PW91 predicts that CdMnTe2 [Cm] (-0.75% uniaxial strain along [010]) has a maximum spin magnetic moment on a single atom of 4.085 μB.

In the lab, CuInCr4S8 (F-43m) shows an ordered moment of 2.54 μB (A-site ordered spinel (breathing pyrochlore), for Cr, 2 K, powder neutron diffraction). vdW-DF-cx predicts that CuInCr4S8 [F-43m] has a maximum spin magnetic moment on a single atom of 3.028 μB.

r2SCAN meta-GGA gives LaCuCr3O8 [P3m1] a maximum spin magnetic moment on a single atom of 2.480 μB.

PBE+U gives K2ZnCrF7 [Imma] a maximum spin magnetic moment on a single atom of 2.920 μB.

PBE+U predicts that CdCo2Zn7O10 [P3m1] has a maximum spin magnetic moment on a single atom of 2.700 μB.

PBE+U predicts that RbMgMnF6 [Imma] has a maximum spin magnetic moment on a single atom of 3.810 μB.

HSE06 hybrid DFT predicts that ZrNbTi2O8 [C222] ((010) biaxial strain, ε = +2.4%) (remark: doubtful) has a maximum spin magnetic moment on a single atom of 0.451 μB.

DFT (PBEsol) predicts that CoNi3O4 [P2/m] (uniaxial ε_[100] = +1.5%, ε⊥ = 0) has a maximum spin magnetic moment on a single atom of 2.301 μB, an energy difference ΔE with respect to the unstrained lattice of 1.758 meV atom⁻¹ and a longitudinal stress in uniaxial tension (+) or compression (−) of 4.453 GPa.

As measured, LaFeO3 (Pnma) has an ordered moment of 4.6 μB (for Fe). PBE+U gives LaFeO3 [R3m] a maximum spin magnetic moment on a single atom of 4.114 μB.

DFT (PBEsol) predicts that rokühnite (H4FeO2Cl2) ((010) biaxial strain, ε = +1%) has a maximum spin magnetic moment on a single atom of 3.274 μB, an energy difference ΔE with respect to the unstrained lattice of 0.270 meV atom⁻¹ and a mean in-plane normal stress in the tension-positive convention of 0.381 GPa.

Measurements on unstrained CrF3 (rhombohedral VF3 type, R-3c) find an ordered moment of 3 μB (for Cr, neutron diffraction). DFT (PBEsol) predicts that CrF3 [R-3c] (on the lattice of MoF3) has a maximum spin magnetic moment on a single atom of 2.755 μB.

DFT (PBE) gives YMn4Sn8 [I4/mmm] a maximum spin magnetic moment on a single atom of 3.370 μB.

SCAN predicts that CrAl3O6 [R3] (at 1.5 GPa) has a maximum spin magnetic moment on a single atom of 2.834 μB.

In experiments on MnTe (NiAs type, P63/mmc) at ambient pressure, the ordered moment is 5 μB (for Mn). HSE06 hybrid DFT predicts that wurtzite MnTe [P6_3mc] (at 3 GPa) has a maximum spin magnetic moment on a single atom of 4.529 μB.

PBE+U predicts that Ca4EuNi5 [P2_1/m] has a maximum spin magnetic moment on a single atom of 6.740 μB.

DFT (PBEsol) gives La2MnFeO6 [P4/mmm] (at 5 GPa) (remark: doubtful) a maximum spin magnetic moment on a single atom of 2.584 μB.